Calculated properties

1. C6 Cu3 Fe1 N6 (space group No. 162): PBEsol (remark: doubtful) atomic volume 15.6 Å3/atom
2. Ag5 Zn3 (space group No. 123): PBEsol atomic volume 15.6 Å3/atom
3. In1 Ir1 Mg1 Zr1 (space group No. 216): SevenNet-0 (machine-learned potential) atomic volume 18.6 Å3/atom
4. In4SnSe4 (space group Pa-3): LDA atomic volume 27.9 Å3/atom
5. Fe3Te4 (space group C2/m): PBEsol (remark: not the ground state) atomic volume 19.3 Å3/atom
6. F6 Sc1 Tl1 (space group No. 148): PBEsol atomic volume 15.8 Å3/atom
7. Be2 Cd3 Se4 Te1 (space group No. 160), +1% uniaxial strain along [0001]: r2SCAN atomic volume 25.3 Å3/atom
8. Ag1 Al1 S2 (space group No. 33): PET-OMAD-S+D3(BJ) (machine-learned potential) atomic volume 20.1 Å3/atom [measured: Ag1 Al1 S2 (P3m1): volume = 18.14 Å³/atom (diffraction)]
9. Mg1 O6 Sc2 Si1 (space group No. 187): HSE06 atomic volume 10.7 Å3/atom
10. half-Heusler TiPtGe: r2SCAN atomic volume 17.6 Å3/atom
11. wurtzite MgS (space group P63mc): r2SCAN atomic volume 22.6 Å3/atom [measured: MgS (Fm-3m): volume = 17.61 Å³/atom (diffraction)]
12. C1 Si3 Sn6 (space group No. 119): PET-MAD-S 1.6 (machine-learned potential) atomic volume 26.0 Å3/atom